DFT results

Sn8W8O33 (space group No. 1) by r2SCAN+U -> B0 75 GPa
V5ReSi2 (space group No. 117) by DFT-r2SCAN -> B0 220 GPa
BaLaMgSbO6 (space group Pc) by DFT-r2SCAN -> B0 134 GPa
RuPdCu (space group No. 166) by DFT-r2SCAN -> B0 214 GPa
Cu2TiO3 (space group No. 12) by DFT-r2SCAN -> B0 102 GPa
PaNi (space group Cmcm) by DFT-r2SCAN -> B0 120 GPa
cubic KNbO3 by DFT-r2SCAN -> B0 196 GPa [measured: KNbO3 (perovskite, Amm2): bulk modulus 138 GPa]
Y4As2S3 (space group No. 10) by r2SCAN+D4 -> B0 40 GPa
Hf2NbWC4 (space group No. 59) by DFT-r2SCAN -> B0 299 GPa
NaSr2SbTe (space group No. 129) by r2SCAN+rVV10 -> B0 33 GPa
monticellite (CaMgSiO4) (space group No. 62) by DFT-r2SCAN -> B0 111 GPa [measured: bulk modulus 113 GPa (olivine, single crystal, 300 K, isothermal, K' fixed at 4, natural sample with minor Fe, high-pressure X-ray diffraction)]
VPt (space group P4/mmm) by DFT-r2SCAN -> B0 222 GPa
Zr2TeO6 (space group No. 14) by DFT-r2SCAN -> B0 94 GPa
ordered LiMgSb0.5As0.5 (space group No. 122) by r2SCAN+rVV10 -> B0 46 GPa
V4SiO6 (space group No. 62) by r2SCAN+U -> B0 181 GPa
Sc2TaC2Br (space group P-6m2) by DFT-r2SCAN -> B0 136 GPa
FeRuP (space group No. 189) by DFT-r2SCAN -> B0 220 GPa
In4GaO6(PO4) (space group No. 2) by DFT-r2SCAN -> B0 103 GPa
Mg4TiO5 (space group No. 139) by DFT-r2SCAN -> B0 171 GPa
CsNb2AsS2 (space group No. 187) by r2SCAN+rVV10 -> B0 96 GPa
Ta3Co2Au2 (space group No. 139) by DFT-r2SCAN -> B0 195 GPa
VWSb (space group No. 129) by DFT-r2SCAN -> B0 73 GPa
Ca9ReO9 (space group P4/nmm) by DFT-PBEsol -> B0 123 GPa
omega-Zr (space group No. 191) by DFT-r2SCAN -> B0 97 GPa [measured: bulk modulus 104 GPa (ultrasonic interferometry at 6.9-10.9 GPa)]